{"formula": "trigonal Ir2Pt2GeSi", "sg": "No. 156", "xc": "PET-OMat-S (machine-learned potential)", "remark": "without LO-TO splitting", "maximum zone-center phonon frequency (no LO-TO splitting) [cm-1]": 351}
{"formula": "orthorhombic indium oxybromide", "sg": "No. 59", "case": "+4.5% [010] uniaxial strain", "xc": "vdW-DF-cx", "computed smallest valence-to-conduction band gap at the same k-point [eV]": 1.913}
{"formula": "tetragonal lutetium tantalate", "sg": "No. 115", "case": "under an applied pressure of 1.5 GPa", "lab value": "LuTaO4 (P2/c) at ambient pressure: volume = 11.92 Å³/atom (diffraction)", "xc": "PBEsol", "atomic volume [A^3/atom]": 10.8}
{"formula": "hexagonal europium digermanide", "sg": "No. 191", "case": "+3% (0001) biaxial strain, out-of-plane dimension fixed", "xc": "LDA", "average nearest-neighbor distance [Å]": 2.779, "shortest bond length from Eu to its first coordination sphere [Å]": 3.245, "longest Eu–X distance (X = first-shell neighbor) [Å]": 3.245}
{"formula": "TaRu3", "sg": "Pm-3m", "case": "+1.5% uniaxial strain along [110]", "xc": "PET-OMat-S (machine-learned potential)", "atomic volume [A^3/atom]": 14.9}
{"formula": "AgSb3", "sg": "Pm-3m", "xc": "PBEsol", "remark": "doubtful", "electronic density of states near the Fermi level (within about 0.2 eV) [states/eV per atom]": 0.600, "average Fermi velocity [10⁵ m/s]": 6.423}
{"formula": "cubic PbSrTiZrO6", "sg": "No. 216", "case": "in the BaSrTiZrO6 lattice", "xc": "PBE", "computed E_gap [eV]": 2.43}
{"formula": "CuPt-type GaAs0.5Sb0.5", "xc": "PBE", "unit cell dimension a [Å]": 4.235, "lattice parameter c [Å]": 20.76, "ρ_calc [g/cm3]": 5.191, "average nearest-neighbor distance [Å]": 2.543}
{"formula": "hexagonal CuGa2SiN4", "sg": "No. 187", "case": "ε_biax = +2.25% in the (0001) plane", "xc": "PBEsol", "strain component in the direction normal to (0001) [%]": -1.582}
{"formula": "trigonal Ta2Mo2S7Se", "sg": "No. 156", "case": "ε_biax = -0.75% in the (0001) plane", "xc": "PBE+D3(BJ)", "atomic volume [A^3/atom]": 18.1}
{"formula": "trigonal Ga3N2Sb", "sg": "No. 156", "case": "+2.25% (0001) biaxial strain, out-of-plane dimension fixed", "xc": "LDA+SOC", "remark": "doubtful: the k-mesh, or the interpolation on it, may be too coarse", "electronic density of states near the Fermi level (within about 0.2 eV) [states/eV per atom]": 0.185}
{"formula": "cubic Ni2AuSn", "sg": "No. 225", "xc": "PBEsol", "single-crystal elastic constant C44 [GPa]": 73.62, "Poisson's ratio ν_H in the Hill approximation": 0.414}
{"formula": "2H-zinc selenide", "case": "ε_biax = -0.75% in the (0001) plane", "lab value": "unstrained ZnSe (wurtzite, P63mc): band gap = 2.8 eV (300 K, direct)", "xc": "PBE", "computed smallest valence-to-conduction band gap at the same k-point [eV]": 1.281}
{"formula": "VSnSe4", "sg": "P2/m", "xc": "PBE+D3(BJ)", "ρ_calc [g/cm3]": 6.004, "average nearest-neighbor distance [Å]": 2.537, "unit cell dimension a [Å]": 5.679, "lattice constant b [Å]": 3.557, "lattice parameter c [Å]": 6.651, "β angle of the conventional unit cell [°]": 91.81}
{"formula": "orthorhombic Al4P2AsSb", "sg": "No. 38", "xc": "PBE", "directional harmonic mean hole mass ⟨1/m_h*⟩⁻¹ [mₑ]": 0.261, "shear modulus (VRH average) [GPa]": 39.33, "VRH-averaged elastic modulus E [GPa]": 98.89, "Poisson's ratio ν_H in the Hill approximation": 0.257, "Vickers hardness (empirical model) [GPa]": 5.939}
{"formula": "3C-silicon carbide", "lab value": "a = 4.36 Å (3C, 300 K), density = 3.211 g/cm³ (3C)", "xc": "PBE", "unit cell dimension a [Å]": 4.379, "ρ_calc [g/cm3]": 3.171, "average nearest-neighbor distance [Å]": 1.896, "min. NN distance for Si [Å]": 1.896}